DFT results

compound & symmetry & system & lab value & method & remark & result \\
\hline
NaH2As3O9 & P-1 & -0.5% biaxial strain in the (001) plane & unstrained NaH2As3O9 (P-1): volume = 11.56 Å³/atom (diffraction) & DFT (PBEsol) & - & volume 11.6 Å³/atom \\
Mg2CdZnO4 & P4/mmm & -1.5% biaxial strain in the (100) plane & - & DFT (PBE) & without LO-TO splitting & highest zone-center phonon 581 cm-1 \\
LaLuAl$_{2}$O$_{6}$ & P4/mmm & at the lattice parameters of LaScAl$_{2}$O$_{6}$ & - & DFT (PBE) & - & calculated band gap 3.26 eV \\
Si$_{2}$CGe & Cm & -0.5% (001) biaxial strain & - & GFN1-xTB (tight binding) & - & volume 18.8 Å³/atom \\
WS$_{3}$ & P-42$_{1}$m & at a pressure of 2 GPa & - & optB88-vdW & - & volume 27.2 Å³/atom \\
Mg$_{2}$Zn$_{2}$SeTe$_{3}$ & Pm & - & - & DFT (PBEsol) & - & volume 29.0 Å³/atom \\
Cr3AgN & P-4m2 & - & - & DFT (PBEsol) & - & magnetic moment 0.00 μB/atom \\
Sn$_{2}$SSe$_{2}$Te & P3m1 & - & - & PBE+D3(BJ) & - & lattice constant a 3.854 Å; lattice constant c 12.00 Å; density 5.972 g/cm³; mean distance to the nearest neighbour 2.739 Å; shortest distance from S to its first shell of neighbours 2.645 Å; longest distance from S to its first shell of neighbours 2.645 Å \\
MgZn$_{2}$O$_{3}$ & Imm2 & - & - & MACE-MPA-0 (machine-learned potential) & - & volume 12.3 Å³/atom \\
ZrTaSi$_{2}$ & Pmmm & - & - & DFT (PBEsol) & - & density 8.293 g/cm³; mean distance to the nearest neighbour 2.652 Å; lattice constant a 3.708 Å; lattice constant b 3.791 Å; lattice constant c 4.677 Å; mean distance from the Zr site to its 12 nearest neighbours 2.882 Å \\
Ni3Fe & R-3m & -2% uniaxial strain along [11-20] & - & DFT (PBEsol) & - & lattice constant c 24.26 Å; density 9.211 g/cm³; mean distance to the nearest neighbour 2.409 Å; shortest distance from Fe to its first shell of neighbours 2.409 Å; longest distance from Fe to its first shell of neighbours 2.466 Å; mean transverse strain 0.575 % \\
K$_{2}$TaNbO$_{6}$ & R3m & at a pressure of 4 GPa & KTa0.5Nb0.5O3 (alloy) at ambient pressure: band gap = 3.6 eV & HSE06 hybrid DFT & - & calculated band gap 3.39 eV \\
Mn$_{2}$TaNbO$_{7}$ & Cmc2$_{1}$ & - & - & PBE+U & - & lattice constant a 3.799 Å; lattice constant b 26.86 Å; lattice constant c 5.528 Å \\
WTi$_{2}$VO$_{8}$ & C222 & under uniaxial strain of +3.6% in the [010] direction, other dimensions fixed & - & DFT (PBEsol) & - & density of states within about 0.4 eV of the Fermi level 0.541 states/eV per atom; spin polarisation near the Fermi level 52.83 %; largest spin moment on one atom 1.723 μB; energy relative to the unstrained cell 3.276 meV/atom; uniaxial stress, positive in tension 3.226 GPa \\
PbCu$_{2}$O$_{2}$ & I4$_{1}$/amd & - & - & DFT (PBE) & doubtful & hole mass (harmonic mean over directions) 1.065 m_e \\
ScInN$_{2}$ & R-3m & - & - & DFT (PBE) & - & formation energy -0.74 eV/atom \\
BiSbSeTe$_{2}$ & - & free-standing 2D crystal, under an in-plane biaxial strain of -1% & - & DFT (PBE) & - & ionization potential 5.15 eV \\
CdZnAsI & R3m & -3% biaxial strain parallel to (0001), zero out-of-plane strain & - & DFT (PBEsol) & - & mean distance to the nearest neighbour 2.488 Å; shortest distance from I to its first shell of neighbours 2.808 Å; longest distance from I to its first shell of neighbours 2.808 Å \\
LiInSeTe & I2$_{1}$2$_{1}$2$_{1}$ & +1.5% (001) biaxial strain & - & MACE-MPA-0 (machine-learned potential) & - & volume 30.5 Å³/atom \\
SrAl4 & I4/mmm & +0.8% biaxial strain in the (100) plane & - & DFT-LDA & - & density of states within about 0.2 eV of the Fermi level 0.265 states/eV per atom; energy relative to the unstrained cell 0.809 meV/atom; mean in-plane stress, positive in tension 0.831 GPa \\
Nb$_{2}$W$_{3}$C$_{2}$N$_{3}$ & Pm & +1% (010) biaxial strain & - & PET-OMat-S (machine-learned potential) & - & energy relative to the unstrained cell 5.235 meV/atom; mean in-plane stress, positive in tension 7.572 GPa \\
Sr2ZrFeO6 & Fm-3m & - & - & DFT (PBEsol) & - & formation energy -2.74 eV/atom \\
Li$_{2}$LuInO$_{4}$ & I-4m2 & at the lattice parameters of Li$_{2}$ScInO$_{4}$ & - & HSEsol & - & calculated smallest direct gap 4.573 eV \\
Sn$_{3}$Ge$_{5}$ & P3m1 & - & - & DFT (PBE) & without LO-TO splitting & highest zone-center phonon 259 cm-1 \\
Zr$_{2}$TiO$_{6}$ & P-3m1 & at a pressure of 6 GPa & - & DFT (PBE) & - & change in volume -2.399 % \\
matlockite-type SrFBr & P4/nmm & under uniaxial strain of -3% in the [110] direction, other dimensions fixed & - & PBE+D3(BJ) & - & electron effective mass 0.33 m_e \\
Mn$_{6}$PtAl$_{2}$ & P-62m & - & - & DFT (PBEsol) & doubtful & density of states within about 0.2 eV of the Fermi level 1.178 states/eV per atom \\
In$_{2}$Sc$_{4}$N$_{3}$Sb$_{3}$ & P3m1 & - & - & r2SCAN+rVV10 & - & volume 21.4 Å³/atom \\
PrFe$_{9}$As$_{4}$ & I4/mcm & - & - & DFT (PBE) & - & lattice constant a 8.090 Å; lattice constant c 11.96 Å \\
Pb2SnTiO6 & P4/mmm & - & - & DFT (PBEsol) & - & density 8.787 g/cm³; mean distance to the nearest neighbour 2.130 Å; lattice constant a 4.009 Å; lattice constant c 7.961 Å; mean distance from the Sn site to its 6 nearest neighbours 2.025 Å \\
HfZr$_{2}$TiO$_{8}$ & Cm & uniaxially strained by +1.5% along [100] & - & DFT (PBE) & - & lattice constant a 11.37 Å; lattice constant b 3.958 Å; lattice constant c 7.890 Å; density 5.389 g/cm³; mean distance to the nearest neighbour 2.017 Å; shortest distance from O to its first shell of neighbours 1.923 Å \\
AcN & P63mc & +1.5% biaxial strain in the (0001) plane & - & DFT (PBEsol) & - & calculated band gap 0.00 eV \\